DFT results

hexagonal N12 Nb2 Re3 W3 (space group P-62m)
functional: DFT-PBEsol
shear modulus: 154 GPa
Young's modulus: 385 GPa

rhombohedral Al2 Ni1 Se1 (space group R-3m)
functional: DFT-r2SCAN
magnetic moment: 0.00 μB per atom

monoclinic Gd1 Hg7 Li1 S8 Se8 Zn7 (space group Cm)
functional: r²SCAN+rVV10
density: 6.25 g/cm³
energy above competing phases: 117 meV/atom

CuNbMo2Se6 (space group Pm)
functional: r²SCAN+rVV10
share of the equilibrium shape on its main form of face: 66 %

orthorhombic Ca2 Mg1 Se2 Te1 (space group Immm)
functional: the study of doping limits (r²SCAN+rVV10, against HSE06's band edges)
p-type doping limit above the valence-band top: -0.27 eV
n-type doping limit below the conduction-band bottom: 0.17 eV
higher doping limit: 0.17 eV

hexagonal Ge1 Te1 (space group P6_3mc)
functional: optB86b-vdW
magnetic moment: 0.00 μB per atom

cubic Al1 Ir1 Ru1 Ti1 (space group F-43m)
functional: DFT-r2SCAN
magnetic moment: 0.00 μB per atom

RhAl (space group Pnma)
functional: DFT-r2SCAN
magnetic moment: 0.00 μB per atom

tetragonal Ba1 Ge2 Ir2 (space group I4/mmm)
functional: r²SCAN+rVV10
shear modulus: 54 GPa
Young's modulus: 134 GPa

monoclinic Ga2 Ge2 O7 (space group P2_1/c)
functional: r²SCANh
volume: 11.8 Å³ per atom

triclinic Cr1 Si15 Ta48 (space group P1)
functional: DFT-r2SCAN
remark: the magnetic order is undecided
magnetic moment: 0.03 μB per atom

monoclinic Ag1 Ba3 F1 O6 W1 (space group P2_1)
functional: DFT-r2SCAN
volume: 16.5 Å³ per atom

triclinic Ga1 O6 Sc1 Ti1 Zn1 (space group P-1)
functional: DFT-r2SCAN
formation energy: -2.79 eV per atom

cubic C4 Ti3 W1 (space group Pm-3m), (100) surface plane
functional: learned potential, on a structure that it relaxed and DFT didn't
adsorption energy of CO by a learned potential, on a structure that it relaxed and DFT didn't: -0.67 eV

orthorhombic Ge1 O6 Si2 (space group Pnma), (100) surface plane, against: GaAs
functional: DFT-r2SCAN
semilocal ionisation energy: 8.71 eV
semilocal electron affinity: 3.98 eV

MgZrF6 (space group R-3)
functional: DFT-r2SCAN
volume: 15.3 Å³ per atom

hexagonal Ba10 O25 V6 (space group P-6)
functional: DFT-r2SCAN
density: 4.61 g/cm³
energy above competing phases: 22 meV/atom
cohesive energy: 6.02 eV/atom

Ti6TeS14 (space group R-3), (0001) surface
functional: r²SCAN+rVV10
ionization energy: 6.40 eV

triclinic B6 Ba3 Ca2 N12 Na2 Sr3 (space group P-1)
functional: PBEsol ΔSCF, scaled to measurement
estimated energy of Ce³⁺'s lowest 4f-5d absorption: 2.63 eV

tetragonal Bi2 O4 Pb2 Te1 (space group I4/mmm), orbitals: Bi O Pb Te
functional: r²SCAN+rVV10
calculated excess of a free layer's least direct gap over its band gap: 1.06 eV
depth of a free layer's highest filled level below the vacuum's: 2.91 eV
step in the vacuum level across a free layer: 0.00 eV
calculated excess of a free layer's band gap over the crystal's: 0.39 eV
net moment of a free layer: 0 μB per nm²

Sm4Ru7Ge6 (space group Im-3m)
functional: DFT-r2SCAN
density: 9.71 g/cm³
energy above competing phases: 94 meV/atom
states at Fermi level: 0.53 per eV per atom

orthorhombic As1 In1 Mg4 Te4 (space group Cmc2_1)
functional: a search for surface states (r²SCAN)
remark: may differ on a face or cut of like energy
calculated reach of empty surface states into the gap: 0.00 eV
calculated reach of filled surface states into the gap: 0.00 eV
calculated part of the gap that surface states fill: 0.00 eV

NH4MgF3 (space group I4/mcm)
functional: DFT-r2SCAN
formation energy: -1.90 eV per atom

monoclinic Mg1 O9 Zr4 (space group C2/m)
functional: DFT-r2SCAN
density: 5.36 g/cm³
energy above competing phases: 64 meV/atom
cohesive energy: 7.14 eV/atom